When As8O11 in P1 is calculated with an independent-particle absorption spectrum (r²SCAN, shifted to G0W0's gap), the birefringence at 230 nm is 0.189, the 230 nm refractive index is 2.27 and the calculated energy of the absorption threshold above the fundamental gap is 0.03 eV.

We ran r²SCAN with independent particles and HSE06's gap on thorium dioxide (ThO2) in Pnma, No. 62 and found that its Abbe number (ν_d) is 43.1.

We ran r²SCAN on Ba2BiSbO6 in R-3, No. 148 and found that its m_e* is 0.37 m_e.

When Sc4Pt3 in P4/mmm, No. 123 is calculated with r²SCAN, for the best-conducting or the mean polarisation, the lowest plasmon energy (best-conducting or mean polarization) is 11.91 eV.

When Rb3(SeO4)F in P-43m, No. 215 is calculated with r²SCAN, the magnetic moment is 0.00 μ_B/atom.

We ran r²SCAN on LiBaIn3 in I-4m2, No. 119 and found that its magnetic moment is 0.00 μ_B/atom.

When AcRh3Ga2 in P6/mmm, No. 191 is calculated with r²SCAN+rVV10, from the Fermi surface, the directionally averaged Drude plasma energy is 5.43 eV.

We ran LDA on EuCl9 in P1, No. 1 and found that its R(58.4 nm) from TDDFT is 8.4 %, its R(30.4 nm) from TDDFT is 0.40 %, its TDDFT absorption depth at 58.4 nm is 10.6 nm, its TDDFT absorption depth at 30.4 nm is 103.6 nm and its α⁻¹(30.4 nm)/α⁻¹(58.4 nm) is 9.8.

When PoS2 in P-3m1, No. 164 is calculated with HSE, the calculated E_g^dir is 1.30 eV.

We ran HSE on magnesium tin nitride (MgSnN2) in Pmc21, No. 26 and found that its calculated E_g^dir is 2.17 eV, its density is 5.15 g cm⁻³ and its E_compound − E_competing phases is -30 meV/atom. Experiment gives MgSnN2 (alloy, Fm-3m) a band gap of 2.3 eV.

We ran GGA-PBEsol on lithium tetrafluoroborate (LiBF4) in Pmn21, No. 31 and found that its density is 2.58 g cm⁻³. Experimentally, LiBF4 (P3121) has a density of 1.967 g/cm³.

When MgHgCd in I4mm, No. 107 is calculated with r²SCAN, the fraction of incident solar radiation absorbed by a flat surface is 19 %, the plasmonic FOM (−Re ε/Im ε) at 800 nm is 0.36, the spectral reflectance at 800 nm is 75 %, the visible light transmittance of a film 10 nm thick is 13 %, the polarization contrast in reflectance at 800 nm is 4 points and the ratio of the second-largest to the largest principal plasma energy is 1.

When Sr3Ga2As4 in C2/c is calculated with r²SCAN+rVV10, the formation enthalpy is -1.06 eV per atom.

We ran r²SCAN+rVV10 on Li2TiS3 in Imm2 and found that its magnetic moment is 0.00 μ_B/atom.

When HfOsBe2 in Amm2, No. 38 is calculated with r²SCAN, the density is 13.06 g cm⁻³ and the atomization energy per atom is 5.94 eV per atom.

When Ta2MoH2 in C2/c is calculated with r²SCAN, the atomic volume is 11.3 Å3/atom.